DFT results

B1 cadmium monoxide by r2SCAN => v_L (polycrystal) 5.198 km s⁻¹, transverse elastic wave velocity in the polycrystal 2.552 km s⁻¹, θ_D from elastic constants 361.2 K [experimental value: Debye temperature 255 K (NaCl structure, diffraction, neutral-atom scattering factors, X-ray Debye-Waller factors)]
zinc-blende SiSn by PET-OMAD-S (machine-learned potential) => v_L (polycrystal) 4.617 km s⁻¹, transverse elastic wave velocity in the polycrystal 2.583 km s⁻¹, θ_D from elastic constants 285.6 K
Al4AsP3 in No. 215 by PET-MAD-S 1.6+D3(BJ) (machine-learned potential) => v_L (polycrystal) 7.127 km s⁻¹, transverse elastic wave velocity in the polycrystal 4.076 km s⁻¹, θ_D from elastic constants 490.4 K
face-centered cubic palladium by EAM (force field) => v_L (polycrystal) 4.659 km s⁻¹, transverse elastic wave velocity in the polycrystal 2.028 km s⁻¹, θ_D from elastic constants 278.3 K [experimental value: longitudinal speed of sound 4540 m/s (fcc, 293 K), transverse speed of sound 1900 m/s (fcc), Debye temperature 275 K (from elastic constants, elastic constants extrapolated to 0 K)]
Cs3KAg2Bi2 in Pm by PBE => v_L (polycrystal) 1.935 km s⁻¹, transverse elastic wave velocity in the polycrystal 0.986 km s⁻¹, θ_D from elastic constants 93.18 K
SiGe5N8 in No. 166 by PET-OMat-S+D3(BJ) (machine-learned potential) => v_L (polycrystal) 8.779 km s⁻¹, transverse elastic wave velocity in the polycrystal 5.489 km s⁻¹, θ_D from elastic constants 844.1 K
3C-gallium monophosphide by PET-MAD-S 1.6+D3(BJ) (machine-learned potential) => v_L (polycrystal) 5.941 km s⁻¹, transverse elastic wave velocity in the polycrystal 3.466 km s⁻¹, θ_D from elastic constants 422.2 K [experimental value: longitudinal speed of sound 6.3 km/s, transverse speed of sound 3.75 km/s, Debye temperature 460 K (zincblende, 300 K)]
In4Ga2P3SbAs2 in Cm by MACE-MPA-0 (machine-learned potential) => v_L (polycrystal) 4.301 km s⁻¹, transverse elastic wave velocity in the polycrystal 2.270 km s⁻¹, θ_D from elastic constants 252.0 K
Sn2SiGe7 in No. 8 by MACE-MPA-0 (machine-learned potential) => v_L (polycrystal) 4.451 km s⁻¹, transverse elastic wave velocity in the polycrystal 2.388 km s⁻¹, θ_D from elastic constants 271.2 K
PdPt3 in No. 221 by PBEsol => v_L (polycrystal) 4.349 km s⁻¹, transverse elastic wave velocity in the polycrystal 1.930 km s⁻¹, θ_D from elastic constants 263.7 K
zinc-blende CdTe in F-43m by vdW-DF-cx => v_L (polycrystal) 3.156 km s⁻¹, transverse elastic wave velocity in the polycrystal 1.455 km s⁻¹, θ_D from elastic constants 149.4 K [experimental value: longitudinal speed of sound 3.4 km/s (zincblende, 300 K), transverse speed of sound 1.7 km/s (zincblende, 300 K), Debye temperature 162 K (cubic, 300 K)]
B1 aluminium nitride by PBE => v_L (polycrystal) 11.55 km s⁻¹, transverse elastic wave velocity in the polycrystal 7.373 km s⁻¹, θ_D from elastic constants 1187 K [experimental value: AlN (P63mc): longitudinal speed of sound 10400 m/s (single crystal, thickness extensional mode); AlN (wurtzite, P63mc): transverse speed of sound 6333 m/s, Debye temperature 950 K (0 K, calorimetric)]
zinc-blende gallium monoarsenide in No. 216 by GFN1-xTB (tight binding) => v_L (polycrystal) 4.279 km s⁻¹, transverse elastic wave velocity in the polycrystal 2.292 km s⁻¹, θ_D from elastic constants 263.8 K [experimental value: longitudinal speed of sound 5.12 km/s, transverse speed of sound 3.35 km/s (300 K), Debye temperature 344 K (zincblende, 300 K)]
B2 nickel monoaluminide by MEAM (force field) => v_L (polycrystal) 6.537 km s⁻¹, transverse elastic wave velocity in the polycrystal 3.480 km s⁻¹, θ_D from elastic constants 507.0 K
GaAl5As5P in No. 25 by GFN1-xTB (tight binding) => v_L (polycrystal) 5.253 km s⁻¹, transverse elastic wave velocity in the polycrystal 2.796 km s⁻¹, θ_D from elastic constants 332.4 K
ThAs in Pm-3m by PET-MAD-S 1.6 (machine-learned potential) => v_L (polycrystal) 3.120 km s⁻¹, transverse elastic wave velocity in the polycrystal 1.169 km s⁻¹, θ_D from elastic constants 136.8 K